First-principles data

With DFT-r2SCAN, we obtain for NbIr (Pmma, No. 51) a near-Fermi-level density of states (DOS, window half-width ≈ 0.2 eV) of 0.904 states/eV per atom, an average Fermi velocity of 4.383 10⁵ m/s, a direction-averaged Drude plasma frequency of 6.424 eV and a mean ρ$_0$ × λ over crystal directions of 7.054 10⁻¹⁶ Ω m². Calculations on NaInO$_2$ (R$\bar{3}$m, No. 166) with mBJ yield an average electron effective mass of 0.43 m_e. With DFT-PBEsol, we obtain for Ti$_2$HfC$_3$ (I4/mmm, No. 139) (remark: without LO-TO splitting) an ω$_{max}$(Γ) of 678 cm⁻¹. With BLYP, we obtain for NbV$_3$ (Fm$\bar{3}$m, No. 225) a near-Fermi-level density of states (DOS, window half-width ≈ 0.4 eV) of 1.694 states/eV per atom and a ΔH$_{mix}$ from the Im$\bar{3}$m end members V and Nb of 48.13 meV per atom. Calculations on wurtzite GaN (at 4 GPa) with DFT-r2SCAN yield a calculated electronic band gap of 2.67 eV. In the lab, GaN (wurtzite, P63mc) at ambient pressure shows a band gap of 3.4 eV (optical). With DFT-PBE, we obtain for NiRhAl$_2$ (P4/mmm, No. 123) (remark: without LO-TO splitting) an ω$_{max}$(Γ) of 385 cm⁻¹. With DFT-PBEsol, we obtain for W3Ag (Pm-3m) an electron-phonon coupling constant λ of 0.453 and a mean free path of electrons at 300 K of 7.242 nm. Calculations on LuRu (Pm$\bar{3}$m, No. 221) with DFT-PBEsol yield a cell volume per atom of 17.8 Å3/atom. As measured, LuRu (Pm-3m) has a volume of 18.45 Å³/atom (diffraction). With DFT (LDA), we obtain for rutile GeO$_2$ (+4.5% biaxial strain in the (100) plane, other dimensions held) a ΔE vs. the undeformed cell of 60.68 meV per atom and an average in-plane stress (tensile positive) of 20.73 GPa. With DFT-PBEsol, we obtain for β-MgPd$_3$ an electron-phonon coupling constant λ of 0.293 and a mean free path of electrons at 300 K of 12.26 nm. Calculations on tetragonal SiS$_2$ (-3% biaxial strain in the (001) plane) with DFT-PBEsol yield an elastic tensor component C$_{33}$ of 57.21 GPa, an elastic tensor component C$_{44}$ of 37.27 GPa, a ΔE vs. the undeformed cell of 2.614 meV per atom, an average in-plane stress (tensile positive) of -0.628 GPa, a Poisson's ratio from the Hill-averaged bulk and shear moduli of 0.218 and a longitudinal wave velocity of the polycrystalline aggregate of 4.850 km/s. With DFT-PBEsol, we obtain for L12 Ni$_3$Ge (Pm$\bar{3}$m, No. 221) (+0.8% uniaxial strain along [111]) a calculated electronic band gap of 0.00 eV. Calculations on anti-La2O3-type Mg$_3$Sb$_2$ (at 2 GPa) with revPBE yield a cell volume per atom of 26.4 Å3/atom. Experiment gives Mg3Sb2 (P-3m1) at ambient pressure a volume of 26.18 Å³/atom (diffraction). Calculations on cubic Li$_3$Sb (at 1.5 GPa) with PET-OMAD-S (machine-learned potential) yield a cell volume per atom of 16.3 Å3/atom. In experiments on Li3Sb (Fm-3m) at ambient pressure, the volume is 17.64 Å³/atom (diffraction). With DFT-PBEsol, we obtain for NiAs-type MgSe (P6$_3$/mmc, No. 194) a shear modulus (VRH average) of 35.23 GPa, a VRH-averaged elastic modulus E of 89.44 GPa, an energy relative to the rock-salt phase of 9.47 meV per atom, a Poisson's ratio from the Hill-averaged bulk and shear moduli of 0.269 and a longitudinal wave velocity of the polycrystalline aggregate of 5.142 km/s. With PET-OMat-S+D3(BJ) (machine-learned potential), we obtain for NaNbS$_2$ (P6$_3$/mmc, No. 194) a Tr(κ$_L$)/3 at 300 K of 14.14 W/m·K, a lattice thermal conductivity perpendicular to the c axis at 300 K of 18.01 W/m·K, a lattice thermal conductivity in the c direction at 300 K of 6.393 W/m·K and a mean κ$_{lat}$ of the monoisotopic crystal at T = 300 K of 14.21 W/m·K.